Calculated properties

Rb2SrI3Br (Immm) / r2SCAN+rVV10 / calculated lowest direct bandgap 4.20 eV / calculated band-gap energy (incl. SOC) 3.92 eV
γ-GeSe / HSE06 / calculated lowest direct bandgap 0.41 eV / calculated band-gap energy (incl. SOC) 0.20 eV / calculated spin-orbit-corrected direct band-gap energy 0.39 eV; vs measured: GeSe (P63mc): optical gap = 0.5 eV (nanostructure, doped, 295 K, synchrotron FTIR absorbance); GeSe (Pnma): smallest direct gap = 1.15 eV (single crystal, room-temperature absorption)
CuHg₂GaSe₄ (I4̄2m, no. 121) / HSE06 / calculated lowest direct bandgap 0.48 eV / calculated band-gap energy (incl. SOC) 0.38 eV / calculated spin-orbit-corrected direct band-gap energy 0.38 eV
CaZnAs (C2/m, no. 12) / HSE06 / calculated lowest direct bandgap 0.95 eV / calculated band-gap energy (incl. SOC) 0.26 eV